First-principles data

Within DD-r²SCANH, BeSeTeZn (Pmm2) (+1.2% axial strain in the [001] direction) is found to have a calculated E_gap of 2.61 eV. Within HSE06 hybrid DFT, AuCuIn2Te4 (I-4) is found to have a formation energy of -0.38 eV per atom. Within r2SCAN meta-GGA, Al3As2Cd3SbSe3 (Cm) is found to have an average volume per atom of 26.5 Å3/atom. BeCd3S2Te2 (Fmm2) was studied in HSE06 hybrid DFT, where its calculated E_gap equals 1.61 eV. Within DFT (PBEsol), ordered Sc0.2In0.8N (I4/m) (remark: doubtful) is found to have a static dielectric constant of 45.5. Within HSE06 hybrid DFT, ordered TiS1.5Se0.5 (Pm) (remark: doubtful) is found to have a calculated E_gap of 0.26 eV. Within r²SCAN+D3(BJ), SrLa2O4 (C2/m) (remark: without LO-TO splitting) is found to have a top zone-centre optical mode of 580 cm-1. AlB2-type NbB2 (P6/mmm) (+1.6% biaxial strain in the (10-10) plane, other dimensions held) was studied in DFT (PBEsol), where its DOS near E_F (about ±0.2 eV) equals 0.350 states/eV per atom, its mean magnitude of the group velocity on the Fermi surface equals 8.032 10⁵ m/s, its energy relative to the unstrained structure equals 9.287 meV per atom and its average in-plane normal stress (+ tensile, − compressive) equals 11.00 GPa. Within rev-vdW-DF2, GaTe (Fmm2) is found to have a DOS near E_F (about ±0.2 eV) of 0.016 states/eV per atom. Within r2SCAN meta-GGA, OTi6 (P-31m) (+3.6% axial strain in the [0001] direction) is found to have an average volume per atom of 15.5 Å3/atom. When unstrained OTi6 (P-31m) is measured, the volume is 15.43 Å³/atom (diffraction). Within DFT (PBEsol), α-B (R-3m) (+1.5% uniaxial strain along [11-20]) is found to have a softest optical mode frequency at q = 0 (negative if unstable) of 488.1 cm-1, a mean clamped-ion dielectric constant of 9.503 and a n_avg (long-wavelength limit, mean over directions) of 3.083. Measurements on unstrained B (beta-rhombohedral, R-3m) find an electronic permittivity of 8.4 (polycrystal, short-wavelength side of the 21 um absorption band). Measurements on unstrained B (phase not stated) find a refractive index of 3.4. C15 Co2Ti (Fd-3m) was studied in AM05, where its DOS near E_F (about ±0.2 eV) equals 1.368 states/eV per atom. CoFe2Ni3 (P2/m) was studied in DFT (PBEsol), where its total magnetic moment per atom equals 1.47 μB per atom. SrGe2BrCl5 (Cm) was studied in r²SCAN+rVV10 (remark: doubtful: the cell and its end members may not have kept one structure), where its ΔE_mix vs. C2/m SrGe2Br6 and C2/m SrGe2Cl6 equals -15.62 meV per atom. Within PET-OMAD-S (machine-learned potential), BaNiSn3 (I4mm) ((001) in-plane biaxial strain of +2%, no out-of-plane cell relaxation) (remark: without LO-TO splitting) is found to have a top zone-centre optical mode of 189 cm-1. Within r2SCAN meta-GGA, Sc2Si2Se7 (C2/m) is found to have an average volume per atom of 26.1 Å3/atom. In2NdRh (Cmcm) was studied in SevenNet-l3i5 (machine-learned potential), where its formation energy equals -0.63 eV per atom. C4CuGaN4 (P-43m) was studied in r2SCAN meta-GGA, where its formation energy equals 0.27 eV per atom. La6O2Pb3 (I4/mmm) was studied in MACE-MPA-0 (machine-learned potential), where its softest optical mode frequency at q = 0 (negative if unstable) equals 30.43 cm-1. Within HSEsol, Cs2SrMnI2Br4 (I4/mmm) is found to have a calculated E_gap of 4.45 eV. CuPbSb (P213) was studied in LAK, where its DOS near E_F (about ±0.4 eV) equals 0.505 states/eV per atom. AuHf3Pt2 (P4/mmm) was studied in r2SCAN meta-GGA (remark: doubtful), where its average volume per atom equals 18.6 Å3/atom. Within PET-OMat-S (machine-learned potential), ordered Nb0.5Ta0.5Al5 (P312) is found to have an incompressibility of 107 GPa. Within r²SCAN-L, AsTe (I4/mmm) is found to have a formation energy of 0.13 eV per atom.